Calculated properties

Formula, Symmetry, System, Method, Remark, Result, observed
VRuSi (vanadium ruthenium silicide), F-43m, -, DFT-PBEsol, -, volume 15.2 Å³ per atom, -
Co2IrAl, Immm, -, PET-OMat-S (machine-learned potential), -, lowest optical phonon at the zone centre (negative if imaginary) 46.10 cm⁻¹, -
In2SbI, -, freestanding sheet, vdW-DF-C09, doubtful, electron affinity 2.44 eV, -
Ga2PCl, P-6m2, -, rev-vdW-DF2, -, lattice constant a 3.858 Å; lattice constant c 17.91 Å; density 2.962 g/cm³; mean distance to the nearest neighbour 2.476 Å, -
Sc2Se2Te, -, sheet, DFT-PBE, -, ionization potential 5.66 eV, -
Cd2PbS2Se, P3m1, -, MACE-MPA-0 (machine-learned potential), without LO-TO splitting, top optical phonon 229 cm⁻¹, -
WGe2 (tungsten germanide), I4/mmm, -, DFT-PBE, -, density of states within about 0.2 eV of the Fermi level 0.312 states/eV per atom; mean Fermi velocity 4.650 10⁵ m/s, -
Li3Bi, P63/mmc, -, PBE0, -, calculated band gap 1.54 eV, Li3Bi (Fm-3m): band gap 0.7 eV (thermal gap)
CrCoO3 (chromium cobalt oxide), R3c, -, PET-OMat-S (machine-learned potential), not the ground state; without LO-TO splitting, top optical phonon 624 cm⁻¹, -
BiSb3Se4Te2, -, "freestanding sheet, +0.8% biaxial strain in its plane", HSE06@PBE, -, calculated band gap 1.22 eV, -
HfTiB2 (hafnium titanium boride), P2_1/m, +0.5% biaxial strain in the (001) plane, DFT-PBE, -, lattice constant a 4.788 Å; lattice constant b 3.163 Å; lattice constant c 6.355 Å; density 8.559 g/cm³; mean distance to the nearest neighbour 2.146 Å; shortest distance from B to its first shell of neighbours 1.857 Å, -
Mo2S3Se, P3m1, -3% uniaxial strain along [1-100], HSEsol, -, calculated smallest direct gap 2.049 eV, -
Mg2CdZnO4 (magnesium cadmium zinc oxide), Imm2, -, DFT-PBE, -, mean electron mass 0.22 electron masses, -
TiSiO4, Cmmm, -, DFT-PBE, -, lowest optical phonon at the zone centre (negative if imaginary) 25.89 cm⁻¹, -
Pb2KPCl2, P-6m2, -, PW91, -, hole mass (harmonic mean over directions) 0.615 m_e, -
zinc-blende ZnSe, F-43m, +1.2% biaxial strain in the (001) plane, PET-MAD-S 1.6 (machine-learned potential), -, volume 23.0 Å³ per atom, unstrained ZnSe (F-43m): volume 22.55 Å³/atom (diffraction)